BEEF-vdW gives Cu7Ag (space group Pmmm) a magnetic moment of 0.00 μB per atom. DFT (r2SCAN) gives the (210) surface of Na3Pd (space group Fm-3m) a surface energy of 0.32 J/m². DFT (r2SCAN) gives orthorhombic thorium diarsenide (ThAs2) (space group Pnma, #62) a calculated band gap of 0.00 eV. r²SCANh gives triclinic Y17Ir6SbO36 (space group P1, #1) a volume of 13.4 Å³ per atom. RPA, on RPBE's structures predicts that the (0001) facet of hexagonal V2InC (space group P63/mmc, #194) has an adsorption energy of CO in the RPA of -1.92 eV. DFT (r2SCAN) predicts that monoclinic CsGaS3 (space group P21/c, #14) has a shear modulus of 6 GPa and a Young's modulus of 15 GPa. DFT (r2SCAN) predicts that tetragonal BaIr2B2 (space group I4/mmm, #139) has a volume of 17.8 Å³ per atom. r²SCAN+rVV10 predicts that a neutral Sn vacancy in Li2Sn2S3 (space group C2/m) has a change of the net moment by a vacancy of 0.00 μB. r²SCAN+rVV10 gives the (010) facet of monoclinic gallia a semilocal ionisation energy of 7.52 eV and a semilocal electron affinity of 4.47 eV. As measured, Ga2O3 (C2/m) has an electron affinity of 4 eV (approximate). r²SCAN+rVV10 gives the (103) facet of chalcopyrite magnesium silicon arsenide a surface energy of 0.97 J/m². r²SCAN, harmonic gives B8 beryllium selenide a lowest optical phonon at Γ (negative if imaginary) by r2SCAN of -226 cm⁻¹, a highest phonon at Γ without the LO shift by r2SCAN of 514 cm⁻¹, a lowest phonon among the waves that double the cell (negative if imaginary) by r2SCAN of -190 cm⁻¹, a most imaginary phonon (negative, or 0 if there is none) by r2SCAN of -226 cm⁻¹ and a top of the phonon spectrum by r2SCAN of 514 cm⁻¹. Measurements on BeSe (F-43m) find a highest zone-centre phonon of 501 cm⁻¹ (film, Raman scattering). DFT (r2SCAN) gives rock-salt LaSe (space group Fm-3m) a formation energy of -2.26 eV per atom. When LaSe (Fm-3m) is measured, the formation enthalpy is -398.5 kJ/mol, or -2.065 eV/atom (298.15 K, derived from measured atomisation enthalpy, Knudsen effusion mass spectrometry). r²SCAN+rVV10 gives rhombohedral InGeTe (space group R-3m, #166) a formation energy of -0.25 eV per atom. DFT (r2SCAN) gives the (02-21) facet of rhombohedral Zr2IrAl3 (space group R-3m, #166) a work function of 4.02 eV. r²SCAN+rVV10 predicts that tetragonal Ba3Sc2O6 (space group I4/mmm, #139) has a shear modulus of 50 GPa and a Young's modulus of 129 GPa. DFT (r2SCAN) predicts that monoclinic AcBi3S6 (space group P21/m, #11) has a calculated band gap of 1.52 eV. r²SCAN+rVV10 predicts that monoclinic KTlCO3 (space group C2/c, #15) has a volume of 15.8 Å³ per atom. GW (G₀W₀@r²SCAN) gives tetragonal MgGa2GeN4 (space group I-42m, #121) (start: r²SCAN) a calculated band gap of 3.81 eV. r²SCANh predicts that trigonal Ag18BiIn8Al9O36 (space group P-3m1, #164) has a calculated band gap of 1.82 eV. DFT (r2SCAN) predicts that hexagonal NdZnGa (space group P63mc, #186) has a formation energy of -0.65 eV per atom. hybrid DFT (HSE06) predicts that triclinic La7MnTa8O8N16 (space group P1, #1) has a calculated band gap of 2.22 eV. DFT (r2SCAN) predicts that orthorhombic iron monoboride (FeB) (space group Cmcm, #63) has a formation energy of -0.27 eV per atom. Measurements on FeB (Pnma) find a formation enthalpy of -70 kJ/mol (approximate value). DFT (r2SCAN) predicts that Zr2CBr2 MXene has a density of 5.65 g/cm³, a cohesive energy of 5.78 eV/atom and a states at Fermi level of 0.219 per eV per atom. HSEsol gives Ba16Ti7SnSe32 (space group Cm) (no spin) a volume of 30.6 Å³ per atom. r²SCAN+rVV10 gives tetragonal RhIr4 (space group I4/m, #87) a surface energy of the lowest termination of the easiest face of 2.85 J/m². DFT (PBEsol) gives Pd5Sn2 (space group Ibam) (compare: mixture) a band gap in PBEsol of 0.00 eV. the study of doping limits (r²SCAN, against HSE06's band edges) predicts that rock-salt strontium monoselenide has a n-type doping limit below the conduction-band bottom of -1.32 eV and a p-type doping limit above the valence-band top of -0.50 eV. HSE06, as a correction to r²SCAN+rVV10 predicts that the (11-20) facet of rhombohedral K2PbCr2O8 (space group R-3m, #166) (against: GaAs) (remark: the crystal distorts in a learned potential) has an ionisation energy by HSE06 of 8.00 eV and an electron affinity by HSE06 of 4.36 eV. DFT (r2SCAN) predicts that monoclinic CaMg11Pd (space group C2/m, #12) has a bulk modulus of 42 GPa. r²SCAN+rVV10 predicts that tetragonal HoCu4Al8 (space group I4/mmm, #139) has a density of 5.48 g/cm³, an energy above competing phases of -9 meV/atom and a states at Fermi level of 0.25 per eV per atom. r²SCAN+rVV10 predicts that calcite-type gallium orthoborate has a volume of 8.5 Å³ per atom. Experiment gives it a volume of 8.53 Å³/atom (100 K, diffraction). DFT (r2SCAN) predicts that trigonal Ag5Pb2O6 (space group P-31m, #162) has a density of 8.78 g/cm³, an energy above competing phases of -10 meV/atom, a cohesive energy of 3.40 eV/atom and a states at Fermi level of 0.10 per eV per atom.